First-principles data

formula; symmetry; functional; volume [Å³/atom]; experiment
IrTe2; P-3m1; r2SCAN; 25.1; IrTe2 (C2): volume = 23.77 Å³/atom (100 K, diffraction)
O5 Ru2; No. 15; r2SCAN; 10.6; -
Ir7 Sc1; No. 225; r2SCAN; 14.5; -
VMo7PdAu3; C2/m; r2SCAN; 15.8; -
FeNi3Si8; Pm-3m; r2SCAN; 12.8; -
Ba24 La1 O25; No. 87; SCAN; 21.0; -
B-type terbium(III) oxide; -; r2SCAN; 14.0; volume = 14.19 Å³/atom (diffraction)
Au1 In3 Na1 Pb1; No. 129; r2SCAN; 26.5; -
In4 Sb3 Te1; No. 156; r2SCAN+rVV10; 34.7; -
Ba2 Ca1 Mo1 O6; No. 87; r2SCAN; 14.8; Ba2 Ca1 Mo1 O6 (Fm-3m): volume = 14.71 Å³/atom (diffraction)
boron monoselenide; No. 12; HSE06; 19.4; -
As2 Ca3 Mg2 Te2; No. 164; r2SCAN+rVV10; 27.1; -